Simulation summary

At the PBEsol+D3(BJ) level, Sr3Al2As4 (space group C2/c) (+0.75% biaxial strain in the (100) plane) shows a calculated band gap of 1.13 eV. According to r²SCAN, Al6 As1 P5 (space group P3m1) (at 0.5 GPa) has a calculated band gap of 1.61 eV. At the HSE level, C2 Fe1 N2 S1 Se1 (space group Cm) (remark: not the ground state) shows a calculated band gap of 2.46 eV. According to HISS, the lead scandium hafnium oxide PbSc2HfO6 (space group R3) has a calculated band gap of 4.79 eV. According to B1WC, Cs2P2SO5 (space group Imm2) has a calculated band gap of 5.56 eV. According to GGA-PBEsol, K2Tl3InI6 (space group C2) has a calculated band gap of 2.19 eV. At the DD-RSH-CAM level, BeCdGeS3O (space group P1) (-1% biaxial strain in the (010) plane) shows a calculated band gap of 3.57 eV. At the HSE level, the titanium vanadium molybdenum nitride Ti2VMoN4 (space group P-6m2) shows a calculated band gap of 0.00 eV. At the GGA-PBEsol level, MgCdRh2Ge (space group Cm) shows a calculated band gap of 0.00 eV. At the MS-B86bl level, ordered GaTe0.5Se0.5 (space group Pm) shows a calculated band gap of 0.47 eV. As measured, GaTe0.5Se0.5 (alloy, monoclinic, C2/m) has a band gap of 1.8 eV (nanostructure, photoluminescence). According to HSE, rhodium aluminide (RhAl) (space group P42/mmc) has a calculated band gap of 0.00 eV. According to HSE, the strontium ruthenium mercury oxide Sr2RuHgO6 (space group C2/m) (on the lattice of Sr2RuZnO6) (remark: doubtful) has a calculated band gap of 0.35 eV. At the HSE level, the calcium magnesium fluoride CaMgF4 (space group I41/a) shows a calculated band gap of 9.32 eV. At the HSE level, Al1 Cd1 Ga1 Se3 Te1 (space group P1) (on the lattice of CdInAlSe3Te) shows a calculated band gap of 2.35 eV. According to MS1, Mg2PtPd intermetallic (space group P4/mmm) has a calculated band gap of 0.00 eV. At the B3PW91 level, the potassium gold sulfide KAuS (space group Pnma) shows a calculated band gap of 3.45 eV.